We ran HSE06 on orthorhombic GeSi2 (space group Imma, no. 74) (-1% biaxial strain in the (001) plane) and found that its calculated smallest direct gap is 1.562 eV. We ran GW (G₀W₀@r2SCAN) on rhombohedral KNaBa2Br6 (potassium sodium barium bromide) (space group R3, no. 146) (-0.75% biaxial strain in the (0001) plane) and found that its calculated smallest direct gap is 7.187 eV. We ran HSE06 on tetragonal Mg5S3Te2 (space group I-4m2, no. 119) and found that its calculated smallest direct gap is 2.927 eV. As measured, SrO (Fm-3m) has a smallest direct gap of 5.79 eV (at X, at an unstated temperature, by optical measurements, on a single crystal). When SrO (space group P63/mmc) (started as P63/mmc) is calculated with LDA, the calculated smallest direct gap is 2.467 eV. We ran r2SCAN on orthorhombic BaNiO2 (barium nickel oxide) (space group Cmcm, no. 63) and found that its calculated smallest direct gap is 0.847 eV. We ran r2SCAN+D3(BJ) on trigonal Sn2PtS3Se3 (space group P3m1, no. 156) and found that its calculated smallest direct gap is 1.442 eV. We ran r2SCAN on tetragonal Li7O2Cl3 (space group I4/mmm, no. 139) (at 3 GPa) and found that its calculated smallest direct gap is 6.075 eV. When Ba2ZrHfO6 (space group Fm-3m) is calculated with evGW0@r2SCAN, the calculated smallest direct gap is 5.203 eV.